Computed values

compound  space group  case  functional  remark  result  experiment
BaAuIn2Si  I4mm, no. 107  -  r2SCAN  -  average DOS within approximately ±0.2 eV of the Fermi level 0.310 states/eV per atom; polarization-averaged intraband plasma energy 4.321 eV; Drude ħω_p (ab-plane component) 4.977 eV; intraband plasma frequency ωp (E ∥ c) 2.544 eV; mean ρ0 × λ over crystal directions 21.93 10⁻¹⁶ Ω m²; basal-plane ρλ 16.83 10⁻¹⁶ Ω m²  -
MgTaGe  P4/nmm  -  HSE06  -  average DOS within approximately ±0.2 eV of the Fermi level 0.304 states/eV per atom  -
LaB2C2  P4/mbm, no. 127  -  optB88-vdW  -  average DOS within approximately ±0.2 eV of the Fermi level 0.204 states/eV per atom  -
NbPtAl2  P4/mmm, no. 123  under uniaxial strain of +0.75% in the [001] direction  HSE06  -  average DOS within approximately ±0.2 eV of the Fermi level 0.345 states/eV per atom; average electron speed at the Fermi level 5.397 10⁵ m/s  -
Ni4MgSb  C2/m  -  r2SCAN+rVV10  -  average DOS within approximately ±0.2 eV of the Fermi level 0.658 states/eV per atom  -
SnGeSi  C2/m, no. 12  biaxially strained by -2.4% in the (100) plane  LDA  -  average DOS within approximately ±0.2 eV of the Fermi level 0.035 states/eV per atom; total energy per atom referenced to zero strain 13.66 meV per atom; mean in-plane stress (negative in compression) -3.786 GPa  -
In2Te  C2/m, no. 12  biaxially strained by -4.5% in the (001) plane, cell otherwise fixed  HSE06  -  average DOS within approximately ±0.2 eV of the Fermi level 0.284 states/eV per atom  -
YCd2  P6/mmm, no. 191  -  AM05  -  average DOS within approximately ±0.2 eV of the Fermi level 0.711 states/eV per atom; average electron speed at the Fermi level 5.297 10⁵ m/s; polarization-averaged intraband plasma energy 5.222 eV; Drude ħω_p (ab-plane component) 4.557 eV; intraband plasma frequency ωp (E ∥ c) 6.346 eV; mean ρ0 × λ over crystal directions 11.21 10⁻¹⁶ Ω m²  -
YPdAgGe2  I-4m2, no. 119  -  r2SCAN  -  average DOS within approximately ±0.2 eV of the Fermi level 0.309 states/eV per atom  -
YTaN2  P6_3/mmc, no. 194  constrained to the ScTaN2 lattice  r2SCAN+SOC  -  average DOS within approximately ±0.2 eV of the Fermi level 0.025 states/eV per atom  -
La2GaGe  Fm-3m  -  MS2  -  average DOS within approximately ±0.2 eV of the Fermi level 0.739 states/eV per atom; average electron speed at the Fermi level 4.274 10⁵ m/s  -
ZrPdGe  P6_3mc, no. 186  -  optB86b-vdW  -  average DOS within approximately ±0.2 eV of the Fermi level 0.299 states/eV per atom  -
BaScZn4  Pmmm, no. 47  -  HSE06  -  average DOS within approximately ±0.2 eV of the Fermi level 0.545 states/eV per atom; Voigt–Reuss–Hill shear modulus 24.46 GPa; Hill-averaged Young's modulus 61.56 GPa; Poisson's ratio (Voigt–Reuss–Hill average) 0.258; longitudinal sound velocity vl (polycrystalline) 3.677 km s⁻¹; vt (polycrystal) 2.099 km s⁻¹  -
TiWS2Se2  P-3m1, no. 164  at a pressure of 6 GPa  HSE06+D3(BJ)  -  average DOS within approximately ±0.2 eV of the Fermi level 0.242 states/eV per atom  -
VHfS4  P-6m2, no. 187  -  HSE06+D3(BJ)  -  average DOS within approximately ±0.2 eV of the Fermi level 0.080 states/eV per atom; spin polarisation of the electronic states near the Fermi level 57.06 %; maximum local spin moment 1.180 μ_B  -
ZnTl2  I4/mcm, no. 140  constrained to the ZnIn2 lattice  vdW-DF-cx  -  average DOS within approximately ±0.2 eV of the Fermi level 0.371 states/eV per atom  -
TiTaRu2  Cmcm, no. 63  -  r2SCAN+SOC  doubtful: the average over energy may be far from the value at the Fermi level itself, and can even change the other way  average DOS within approximately ±0.2 eV of the Fermi level 0.911 states/eV per atom  -
Ti4Al3  P6/mmm, no. 191  strained +4.5% in shear between [1-100] and [0001]  HISS  -  average DOS within approximately ±0.2 eV of the Fermi level 0.365 states/eV per atom; total energy per atom referenced to zero strain 11.22 meV per atom; τ_shear 4.979 GPa  -
CoO  P4_2/mmc, no. 131  -  OFR2  -  average DOS within approximately ±0.2 eV of the Fermi level 1.058 states/eV per atom; average electron speed at the Fermi level 1.668 10⁵ m/s; spin polarisation of the electronic states near the Fermi level -65.93 %; maximum local spin moment 0.331 μ_B  CoO (NaCl type): ordered moment 3.8 μB (for Co, low temperature, type 2 structure, moment 11.5 deg from [001], neutron diffraction)
Y3CdAl3Ge2  P-62m  -  optB88-vdW  -  average DOS within approximately ±0.2 eV of the Fermi level 0.394 states/eV per atom  -
Sn2S2SeTe  P3m1, no. 156  -  MS0  -  average DOS within approximately ±0.2 eV of the Fermi level 0.193 states/eV per atom  -
TaIr3Al2  P4/mmm, no. 123  -  optPBE-vdW  -  average DOS within approximately ±0.2 eV of the Fermi level 0.274 states/eV per atom  -
PtV2Si2  P4/mbm, no. 127  -  r2SCAN  -  average DOS within approximately ±0.2 eV of the Fermi level 0.791 states/eV per atom  -
cubic ReO3  -  -  r2SCAN+D3(BJ)-ATM  -  average DOS within approximately ±0.2 eV of the Fermi level 0.215 states/eV per atom; average electron speed at the Fermi level 8.889 10⁵ m/s; polarization-averaged intraband plasma energy 5.878 eV; mean ρ0 × λ over crystal directions 12.98 10⁻¹⁶ Ω m²  plasma energy 5.5 eV (by Drude analysis of optical data, on a bulk sample)
LaPt  P6_3/mmc, no. 194  -  MS-PBEl  -  average DOS within approximately ±0.2 eV of the Fermi level 0.547 states/eV per atom; average electron speed at the Fermi level 5.626 10⁵ m/s  -
YAu2Al3  P6/mmm  -  PBEsol  -  average DOS within approximately ±0.2 eV of the Fermi level 0.267 states/eV per atom; Voigt–Reuss–Hill shear modulus 55.59 GPa; Hill-averaged Young's modulus 143.5 GPa; second-order elastic constant C11 172.1 GPa; second-order elastic constant C12 71.81 GPa; second-order elastic constant C13 78.58 GPa  -
Rh3Sb  I4/mmm, no. 139  -  MS-PBEl  -  average DOS within approximately ±0.2 eV of the Fermi level 1.373 states/eV per atom; average electron speed at the Fermi level 2.432 10⁵ m/s  -
Sc6Al2CO  Fm-3m, no. 225  -  PBEsol  -  average DOS within approximately ±0.2 eV of the Fermi level 0.482 states/eV per atom; Voigt–Reuss–Hill shear modulus 84.10 GPa; Hill-averaged Young's modulus 200.2 GPa; second-order elastic constant C11 225.3 GPa; second-order elastic constant C12 48.95 GPa; second-order elastic constant C44 81.48 GPa  -
Y2CuAu  Fm-3m, no. 225  constrained to the Y2CuGa lattice  LDA  -  average DOS within approximately ±0.2 eV of the Fermi level 0.557 states/eV per atom; average electron speed at the Fermi level 4.319 10⁵ m/s  -
CaCu2  Imma, no. 74  -  HSE06  -  average DOS within approximately ±0.2 eV of the Fermi level 0.318 states/eV per atom; Voigt–Reuss–Hill shear modulus 25.17 GPa; Hill-averaged Young's modulus 65.15 GPa; Poisson's ratio (Voigt–Reuss–Hill average) 0.294; longitudinal sound velocity vl (polycrystalline) 4.235 km s⁻¹; vt (polycrystal) 2.287 km s⁻¹  -
NiPt3Co4  C222  -  PBEsol  -  average DOS within approximately ±0.2 eV of the Fermi level 1.122 states/eV per atom; spin polarisation of the electronic states near the Fermi level -63.78 %; Voigt–Reuss–Hill shear modulus 104.7 GPa; Hill-averaged Young's modulus 275.3 GPa; maximum local spin moment 1.825 μ_B; Poisson's ratio (Voigt–Reuss–Hill average) 0.315  -
BaMg3La2  P4/mmm, no. 123  -  AM05  -  average DOS within approximately ±0.2 eV of the Fermi level 0.892 states/eV per atom  -